Computed values

formula	symmetry	system	observed	theory	remark	result
V3Ru	Immm	-	-	SevenNet-l3i5 (machine-learned potential)	-	formation energy from the elements -0.2 eV per atom
CuRbCs$_{4}$O$_{2}$Se	P4/mmm, tetragonal	-	-	mBEEF	-	electron band mass 0.61 m_0
WAl$_{2}$O$_{6}$	P-31m, trigonal	-	-	DFT-r2SCAN	-	formation energy from the elements -2.8 eV per atom
NbWVC$_{3}$	Imm2, orthorhombic	-	-	PET-OMat-S (machine-learned potential)	-	volume per atom 10 Å³/atom
InNaS$_{2}$	R3m, rhombohedral	-	-	DFT-PBEsol	-	formation energy from the elements -0.9 eV per atom
AuAgLa$_{4}$Mg$_{6}$	Fmm2, orthorhombic	-	-	SevenNet-l3i5 (machine-learned potential)	doubtful: it relaxed to a cell whose proportions differ from the given one's by over 8%; without LO-TO splitting	highest Γ-point phonon frequency 222 cm-1
CuNiRuTa	Pmmm, orthorhombic	same cell size and shape as TaRuPtCu	-	AM05	-	calculated band gap 0.0 eV
In2Ga4SbP5	Cm	-	-	PET-OMAD-S (machine-learned potential)	-	volume per atom 23 Å³/atom
ordered Sn$_{0.5}$Ge$_{0.5}$	P4/nmm, tetragonal	-	-	DFT-HSE06	doubtful: it includes the strain energy of another functional's geometry	formation energy from the elements 0.3 eV per atom
Ba$_{2}$N$_{2}$I	C2/c, monoclinic	-	-	DFT-r2SCAN	-	formation energy from the elements -1.2 eV per atom
CaCu2Si2	Fmmm	-	-	PET-OMAD-S (machine-learned potential)	-	Θ$_{D}$ (elastic) 476.6 K
SnPS$_{3}$	R-3, rhombohedral	-	SnPS3 (P21/c): volume 22.66 Å³/atom (diffraction)	optB88-vdW	-	volume per atom 25 Å³/atom
CuTa	Pnma, orthorhombic	same cell size and shape as TaIr	-	DFT-HSE06	-	calculated band gap 0.0 eV
SrSi2-type barium disilicide	-	(111)-plane biaxial strain: -1%	BaSi2 (orthorhombic, Pnma): highest zone-centre phonon 486 cm⁻¹ (film, Raman microscopy)	DFT-PBEsol	without LO-TO splitting	highest Γ-point phonon frequency 384 cm-1
ScZrRh6	P4/mmm	-	-	optB88-vdW	doubtful: it includes the strain energy of another functional's geometry	formation energy from the elements -0.6 eV per atom
CdZnZrY	I4/mmm, tetragonal	-	-	DFT-HSE06	-	incompressibility 79 GPa
InAgNi$_{4}$	Cmmm, orthorhombic	-	-	DFT-r2SCAN	-	formation energy from the elements 0.1 eV per atom
CuCd2GaS4	I-4	-	-	OFR2	-	volume per atom 21 Å³/atom
MoMnFeAl	P4mm	-	-	HSEsol	-	incompressibility 250 GPa
2H-molybdenum ditelluride	-	(0001)-plane biaxial strain: -1%	unstrained MoTe2 (P63/mmc): thermal conductivity 19 W/(m K) (single crystal, in the basal plane, 300 K, beam-offset TDTR), thermal conductivity 2.5 W/(m K) (single crystal, along c, 300 K, TDTR)	r2SCAN+rVV10	-	lowest zone-center optical phonon frequency (negative if imaginary) 23.79 cm-1; direction-averaged lattice contribution to the thermal conductivity at 300 K 18.69 W/m·K; κ$_{lat}$ ⊥ c at 300 K 26.74 W/m·K; lattice thermal conductivity κ$_{L}$ along c at 300 K 2.605 W/m·K; orientation-averaged phonon thermal conductivity at 300 K for isotopically pure material 19.98 W/m·K
TiRu$_{5}$Si$_{4}$	P4/mmm, tetragonal	-	-	TM	-	near-Fermi-level density of states (DOS, window half-width ≈ 0.2 eV) 0.220 states/eV per atom
LuGeTe	P4/nmm, tetragonal	-	-	DFT-PBEsol	without LO-TO splitting	highest Γ-point phonon frequency 154 cm-1
LiY$_{3}$La$_{2}$S$_{8}$	P1, triclinic	-	-	DFT-r2SCAN	-	volume per atom 22 Å³/atom
TiSe2Br2	C2/m	-	-	GW (G0W0 from PBEsol)	-	calculated lowest direct bandgap 1.783 eV